First-principles data

C4Ta3V [Cmmm] by r²SCAN -> net magnetic moment 0.0 μB per atom
HfO6Te2 [P2_1/c] by r2SCAN+rVV10 -> calculated least direct gap 3.85 eV
Ag2BeGeTe4 [I-42m] by HSE06 -> net magnetic moment 0.0 μB per atom
Y3InCN [P63mc] by r²SCAN -> net magnetic moment 0.0 μB per atom
H2MgTe2 [P-3m1] by r2SCAN+rVV10 with independent particles and HSE06's gap -> Abbe number 12.3, spread of the onset of absorption between polarisations 0.45 eV, electronic permittivity by independent particles 5.21, limiting solar efficiency of a film 500 nm thick 3.3 %, absorption coefficient at 589 nm 0.00 per μm
Ba2CdNbO6 (100) [Fm-3m] by r²SCAN -> work function 4.0 eV
GeSiTe3 [P-31m] by r2SCAN+D4 -> density 5.49 g/cm³, energy above competing phases 15 meV/atom, states at Fermi level 0.47 per eV per atom
AgCu5O3 [P-3m1], temperature: 600, bands: hse06, carriers: holes, doping: 19 by AMSET without the carriers' screening of phonons (r2SCAN's bands fitted to HSE06's, with spin-orbit coupling) -> mobility of holes at 600 K by AMSET 4 cm²/(V s), mobility of holes at 600 K by AMSET along the second-best axis 6 cm²/(V s), share of polar phonons in the pure crystal's scattering of holes at 600 K 88 %, rate at which polar phonons scatter holes in the pure crystal at 600 K 141.4 per ps, mobility with 10¹⁹ holes per cm³ at 600 K by AMSET 3 cm²/(V s), conductivity with 10¹⁹ holes per cm³ at 600 K by AMSET 6 S/cm
zinc-blende beryllium oxide by r²SCAN -> electronic permittivity by r2SCAN 2.96 [measured: BeO (P63mc): electronic permittivity 2.93 (infrared Lorentz oscillator parameter)]
scheelite-type yttrium arsenate by r²SCAN -> volume 12 Å³ per atom [measured: YAsO4 (I41/amd): volume 12.40 Å³/atom (diffraction)]
tungsten monoboride [P6_3/mmc] by r²SCAN -> density 14.61 g/cm³, energy above competing phases 295 meV/atom, cohesive energy 7.16 eV/atom, states at Fermi level 0.50 per eV per atom [measured: WB (tetragonal, I41/amd): cohesive energy 7.73 eV per atom (atomization energy from thermochemical data at 298 K); WB (δ, tetragonal, I41/amd): density 16 g/cm³]
LuZn3Hf3F21 [Cmc21] by PBE0, of the electrons alone, at long wavelengths -> birefringence 0.002, refractive index 1.407
ordered SnSe0.2S0.8 [Cmc2_1], temperature: 300 by Boltzmann equation in PET-MAD, on a structure that the potential relaxed and DFT didn't -> mean lattice thermal conductivity at 300 K by the Boltzmann equation in a learned potential 1.89 W/(m K), lattice thermal conductivity in its best direction at 300 K by the Boltzmann equation in a learned potential 3.03 W/(m K), lattice thermal conductivity in its worst direction at 300 K by the Boltzmann equation in a learned potential 0.79 W/(m K), ratio of the best direction's lattice thermal conductivity to the worst's at 300 K by the Boltzmann equation in a learned potential 3.83, mean lattice thermal conductivity with one isotope of each element at 300 K by the Boltzmann equation in a learned potential 1.91 W/(m K), mean width of the phonons, as a share of their frequency, at 300 K by the Boltzmann equation in a learned potential 2.17 %
Re2Ta2V (110) [I4mm] by r²SCAN -> work function 4.8 eV
Cr2Ga7Rh4 [R-3m], double counting: fixed, bands: r2scan, kelvin: 600 by r2SCAN+DMFT at 600 K with a fixed double counting, paramagnetic, with an assumed rate for phonons -> resistivity at 600 K by DMFT 132 μΩ cm, Seebeck coefficient at 600 K by DMFT 19 μV/K
GaGePN4 [R3] by first-order quasi-harmonic phonons in HSE06 (with r2SCAN's k-mesh correction) -> highest thermal expansion in any direction at 300 K by HSE06 2.1 10⁻⁶/K, size of the thermal expansion along the axis that changes most at 300 K by HSE06 2.1 10⁻⁶/K
Co3Ni [Pm-3m], double counting: fixed, bands: r2scan, kelvin: 600 by r2SCAN+DMFT at 600 K with a fixed double counting -> resistivity's change with a tenth of the assumed scattering rate 37 %, paramagnet's electronic thermal conductivity at 600 K by DMFT 47.2 W/(m K)
Mg2S3Zn [Imm2] by G0W0 with spin-orbit coupling -> calculated band gap 4.8 eV
Al2BaPd2 [I4/mmm] by r²SCAN -> volume 23 Å³ per atom
Mn3Ni2Rh [P-3m1] by r²SCAN -> net magnetic moment 2.3 μB per atom
V3Si2O8 [Pc] by Boltzmann equation in r2SCAN+U -> share of the lattice thermal conductivity that is tunnelling between modes at 300 K by the Boltzmann equation in r2SCAN+U 3.23 %, mean width of the phonons, as a share of their frequency, in r2SCAN+U at 300 K 1.0 %
In4Se3S2 [C2/m], (201) surface by r2SCAN+rVV10 -> surface energy 0.4 J/m²
Ca6La6ScGa6Al6Hf6SbO48 [R-3] by r²SCAN -> shear modulus 72 GPa, Young's modulus 186 GPa
HfTeS [C2/m] by r²SCAN -> volume 29 Å³ per atom
D03-ordered CoFe3 (211) by r²SCAN -> work function 4.2 eV
Te5W (041) [Cmcm] by r2SCAN+rVV10 -> work function 4.4 eV
Ba3CaS3Te2 [P6_3/m], temperature: 600, bands: hse06, carriers: electrons, doping: 19 by r2SCAN's bands fitted to HSE06's (with spin-orbit coupling) -> band gap of the bands used, in HSE06 with spin-orbit coupling 0.93 eV
BaGe2Pd2 [I4/mmm] by r²SCAN -> density 7.39 g/cm³, energy above competing phases 29 meV/atom, cohesive energy 4.29 eV/atom, states at Fermi level 0.55 per eV per atom
Ba2Li3N4Nb [C2/c] by r²SCAN -> volume 15 Å³ per atom
Ag2GeMgS4 [I-42m] by HSE06 -> highest vibration at Γ, without the longitudinal shift, in HSE06 381 cm⁻¹, strength of the strongest infrared line in HSE06 722 km/mol per formula unit, strength per volume of all the infrared lines in HSE06 12.32 km/mol per Å³, share of the strongest infrared line in the strength of all, in HSE06 32 %, frequency of the strongest infrared line in HSE06 371 cm⁻¹
CdSb2 [I4122] by r²SCAN -> calculated band gap 0.2 eV
Fe2H13Mn5 [R3] by r²SCAN -> formation energy -0.1 eV per atom